According to HSE03, triclinic ordered Cd₀.₇₅Hg₀.₂₅Se₀.₂₅S₀.₇₅ [P1] has a calculated bandgap energy of 1.12 eV.
According to HSE06, CrV3P4 [Pm] (+1% biaxial strain in the (001) plane) has a calculated bandgap energy of 0.00 eV.
At the PBEsol level, tetragonal Ga₂Mg₅Bi [I4/mmm] (+1.6% (001) biaxial strain) shows a calculated bandgap energy of 0.00 eV.
Measurements on unstrained HfS3 (ZrSe3 type, P21/m) find an optical gap of 1.95 eV (diffuse reflectance spectroscopy). According to HSE06+D3, monoclinic HfS₃ [P2₁/m] (+3% axial strain in the [100] direction) has a calculated bandgap energy of 1.88 eV.
According to LDA, trigonal Ni₂AuIn₂ [P3m1] (external pressure of 16 GPa) has a calculated bandgap energy of 0.00 eV.
At the LDA level, monoclinic Y₄CNS₂ [P2/m] (+0.8% (001) biaxial strain) shows a calculated bandgap energy of 0.00 eV.
According to HSE06+D3(BJ), C2H5N3O3 [Cc] (at 2 GPa) has a calculated bandgap energy of 4.55 eV.
In the lab, unstrained Pd2Si (P-62m) shows a band gap of 0 eV (a metal, no gap). According to PBEsol, hexagonal Pd₂Si (+2% (10-10) biaxial strain) has a calculated bandgap energy of 0.00 eV.
Experiment gives Bi0.5Na0.5TiO3 (rhombohedral perovskite, R3c) a band gap of 3.3 eV. According to HSEsol, rhombohedral NaBiTi₂O₆ [R3] has a calculated bandgap energy of 3.89 eV.
As measured, CsCu2Br3 (Cmcm) has an optical gap of 3.89 eV (powder, photoluminescence excitation peak at room temperature). According to HSE03, orthorhombic CsCu₂Br₃ [Cmcm] has a calculated bandgap energy of 3.20 eV.
Experiment gives unstrained Ag3Sn (Pmmn) a band gap of 0 eV (a metal, no gap). At the HSE06 level, ε-Ag3Sn [Pmmn] (+4.5% shear strain between [010] and [001]) shows a calculated bandgap energy of 0.00 eV.
According to TM, triclinic C₂H₇N₃S₂ [P-1] has a calculated bandgap energy of 1.68 eV.
At the rSCAN level, K5AuAs2 [R-3m] shows a calculated bandgap energy of 1.12 eV.
According to r2SCAN+rVV10, trigonal Ta₂VSnSe₈ [P3m1] (-3% [11-20] uniaxial strain, lateral dimensions fixed) has a calculated bandgap energy of 0.00 eV.
At the HSE06 level, rhombohedral Mg₂GaVO₆ [R3] (constrained to the Mg₂InVO₆ lattice) shows a calculated bandgap energy of 3.45 eV.
According to mBJ, tetragonal MgAg₂SnSe₄ [I-42m] (-1.5% (110) biaxial strain) has a calculated bandgap energy of 0.94 eV.
In the lab, Bi2GeO5 (orthorhombic, Cmc21) shows an optical gap of 3.35 eV (powder, nanostructure, from absorption edge near 370 nm, nanosheet microflowers, UV-vis diffuse reflectance). At the LDA level, orthorhombic Bi₂GeO₅ [Cmc2₁] (-3% (001) biaxial strain) shows a calculated bandgap energy of 2.09 eV.
According to sX-LDA, Zr4S2Se5Te [P3m1] (+0.75% biaxial strain in the (0001) plane) has a calculated bandgap energy of 0.00 eV.
At the HSE06 level, tetragonal CoNi₄ [I4/m] ([110]–[001] shear strain: +3%) shows a calculated bandgap energy of 0.00 eV.
According to HSE06, tetragonal CuBeSe₂ [I-42d] (-0.5% axial strain in the [110] direction) has a calculated bandgap energy of 0.00 eV.
At the HSE06 level, CdHgMgTe3 [I4mm] (at 1 GPa) shows a calculated bandgap energy of 0.00 eV.
At the EV93 level, rhombohedral MnNbO₃ [R-3] shows a calculated bandgap energy of 0.00 eV.
According to HSE06, monoclinic Pb₃S₂Te [C2/m] (Immm site ordering) has a calculated bandgap energy of 0.71 eV.
At the r2SCAN level, tetragonal MnNi₂Ga₃ [P4/mmm] (constrained to the MnNi₂Al₃ lattice) shows a calculated bandgap energy of 0.00 eV.
As measured, Co2Ge (hexagonal, P63/mmc) has a band gap of 0 eV (metallic, no gap). At the r2SCAN level, orthorhombic Co₂Ge [Pnma] (NSP calculation) shows a calculated bandgap energy of 0.00 eV.
At the HSE06+D3(BJ) level, α-tetrathiafulvalene (C6H4S4) [P21/c] shows a calculated bandgap energy of 2.18 eV.
At the HSE12 level, monoclinic ScO₂ [C2/m] (-2.4% (001) biaxial strain) shows a calculated bandgap energy of 5.68 eV.
At the rVV10 level, C5H10N2O6 [P21] (at 2 GPa) shows a calculated bandgap energy of 4.57 eV.
According to HSE06, monoclinic TiZrVTe₆ [Cm] (constrained to the HfZrVTe₆ lattice) has a calculated bandgap energy of 0.00 eV.
According to evGW0@r2SCAN, triclinic La₃In₃Se₂S₄ [P1] has a calculated bandgap energy of 1.75 eV.
At the r2SCAN level, tetragonal CuMn₂InS₄ [I-42m] (constrained to the CuMn₂InSe₄ lattice) shows a calculated bandgap energy of 1.06 eV.
At the HSE06+D3 level, tetragonal Na₂Bi₂O₂SSe [P4mm] shows a calculated bandgap energy of 1.75 eV.